ZnCdInPN4 [Pc] | r2SCAN | electron effective mass: 0.23 m₀
monoclinic Y3AgO6 (yttrium silver oxide) [P2/m] | HSE06 (remark: doubtful: it includes the strain energy of another functional's geometry) | formation energy per atom: -2.73 eV per atom
scheelite-type CaMoO4 [I41/a], +1% biaxial strain in the (110) plane | PBEsol | energy relative to the unstrained structure: 1.035 meV per atom | mean in-plane stress σ∥ (positive = tensile): 1.293 GPa
hexagonal Hf2GaC (hafnium gallium carbide) [P63/mmc] | r2SCAN (remark: without LO-TO splitting) | highest-frequency Γ mode without LO–TO splitting: 596 cm-1
tetragonal SrPbP (strontium lead phosphide) [P4/nmm] | MACE-MPA-0 (machine-learned potential) | Hill-averaged shear modulus GH: 15.19 GPa | polycrystalline Young's modulus (Hill): 39.19 GPa | elastic modulus C11: 66.28 GPa | elastic modulus C12: 33.68 GPa | elastic modulus C13: 17.91 GPa | elastic modulus C33: 33.46 GPa
tetragonal CaGeN [P4/nmm], under uniaxial strain of +2% in the [001] direction | HSE06 | theoretical bandgap energy: 0.00 eV
orthorhombic Sr2CdO3 (strontium cadmium oxide) [Immm] | TM | theoretical bandgap energy: 1.87 eV
orthorhombic SrRhO3 (strontium rhodium oxide) [Imma] | AM05 | magnetic moment per atom: 0.16 μ_B/atom
rock-salt ZrN [Fm-3m], +2.4% uniaxial strain along [001] | LDA | volume: 11.8 Å^3/atom; vs observed: unstrained ZrN (Fm-3m): volume 11.99 Å³/atom (diffraction)
cubic TiZrMoIr intermetallic [F-43m], in the TiTaMoIr lattice | HSE06 | theoretical bandgap energy: 0.00 eV
tetragonal TaNi4Al5 intermetallic [P4/mmm] | SevenNet-0 (machine-learned potential) | B0: 180 GPa
cubic Sr4PoS3 [Pm-3m] | HSE06 | theoretical bandgap energy: 2.97 eV
trigonal CdHgMn2Te4 (cadmium mercury manganese telluride) [P3m1] | LDA (remark: not the ground state; doubtful: the gap is so narrow that the bands may be crossed or inverted) | theoretical bandgap energy: 0.08 eV
tetragonal ScSbSe [P4/nmm] | HISS+SOC | min. optical phonon freq. at Γ (imag. as negative): 48.61 cm-1
trigonal Ba2Au intermetallic [P-3m1] | HSE06 | elastic modulus C13: 5.46 GPa | elastic modulus C33: 16.63 GPa | elastic modulus C44: 3.69 GPa | Poisson's ratio (Voigt–Reuss–Hill average): 0.291 | polycrystalline longitudinal sound velocity: 1.933 km/s | vt (polycrystal): 1.050 km/s
Li3BrICl [Cc], -0.75% biaxial strain in the (100) plane | PET-OMAD-S (machine-learned potential) | volume: 24.8 Å^3/atom